DFT results

BN in P-6m2 by B3PW91 -> calculated smallest direct gap 6.144 eV [expt.: BN (hexagonal layered, P63/mmc): smallest direct gap 6.36 eV (film, 300 K, photocurrent excitation spectroscopy)]
In$_3$PAs$_2$ in I$\bar{4}$m2, No. 119 by r2SCAN0 -> calculated smallest direct gap 1.194 eV [expt.: In3PAs2 (alloy, F-43m): band gap 0.7 eV (0 K, transmission edge and photoluminescence)]